## SrAu2In (P6_3/mmc, hexagonal), (10-10) slab, slab thickness = 4.1 Å
r²SCAN results
calculated band gap: 0.00 eV

## Ba3NF3 (P2_1/m, monoclinic), (010) slab, slab thickness = 4.0 Å
HSE results
calculated band gap: 1.68 eV

## In2PBi (I-42d, tetragonal)
GGA-PBEsol results
calculated band gap: 0.00 eV

## PbTe2 (I4/mcm, tetragonal)
r²SCAN results
calculated band gap: 0.00 eV

## MoSn4S10 (C2/m, monoclinic)
HSE results
remark: doubtful
calculated band gap: 0.23 eV

## Ti4Co (I4/m, tetragonal), (100) slab, slab thickness = 7.0 Å
HISS results
calculated band gap: 0.00 eV

## PdPb2 (I4/mcm, tetragonal)
LDA results
calculated band gap: 0.00 eV
expt.: band gap = 0 eV (C16, a metal, no gap)

## CdZn4S5 (Imm2, orthorhombic)
TM results
calculated band gap: 1.86 eV
expt.: CdZn4S5 (alloy, F-43m): band gap = 3.25 eV (film, 190 nm, optical absorption)

## Rb2Cs2Au8As3P (C222)
HSE results
calculated band gap: 1.68 eV

## Ba2ZnAl2 (Immm, orthorhombic), (010) slab, slab thickness = 6.8 Å
HSE results
calculated band gap: 0.00 eV

## L12 VCo3, (111) slab, slab thickness = 6.0 Å
GGA-PBEsol results
remark: doubtful
calculated band gap: 0.00 eV

## Na2ScO6I (R-3, rhombohedral), (11-20) slab, slab thickness = 5.5 Å
HSE results
calculated band gap: 3.22 eV

## α-cuprous aluminum tetrabromide, (101) slab, slab thickness = 10.0 Å
HSE12 results
calculated band gap: 4.71 eV
expt.: bulk CuAlBr4 (P-42c): optical gap = 4.39 eV (powder, diffuse reflectance onset)

## V2IrTe6 (C2/m, monoclinic)
HSEsol results
calculated band gap: 0.00 eV

## MgCd3S2Se2 (R3m), (11-20) surface, 8.4 Å film
HSE03 results
calculated band gap: 2.48 eV

## HfNi7As2 (I4/mmm), (100) surface, 5.6 Å film
HSE results
calculated band gap: 0.00 eV

## Cd4ZnTe5 (Cm), (010) surface, 9.0 Å film
N12 results
calculated band gap: 1.49 eV
expt.: Cd0.8Zn0.2Te (alloy, F-43m): optical gap = 1.57 eV (300 K, transmission cut-on energy, optical transmission)

## Ru2NiGeSi2 (P4/mmm, tetragonal), (110) slab, slab thickness = 4.2 Å
r²SCAN results
calculated band gap: 0.00 eV

## Ir2NiGe4 (C2/m, monoclinic), (110) slab, slab thickness = 10.1 Å
HISS results
calculated band gap: 0.00 eV

## Hf2ZrN (Pnna, orthorhombic), (100) slab, slab thickness = 11.1 Å
HSE results
calculated band gap: 0.00 eV

## Hf2RhZn, (110) slab, thickness ~9 Å, Au replacing the outermost Rh atoms
HSE results
calculated band gap: 0.00 eV

## Ga4N3P, (11-20) film, about 8 Å thick (on the ordered crystal's own axes)
HSE results
calculated band gap: 1.27 eV

## dihafnium selenide, (0001) slab, thickness ≈ 12 Å
LDA results
calculated band gap: 0.00 eV

## C14 Laves phase LuRe2
HSE results
calculated band gap: 0.00 eV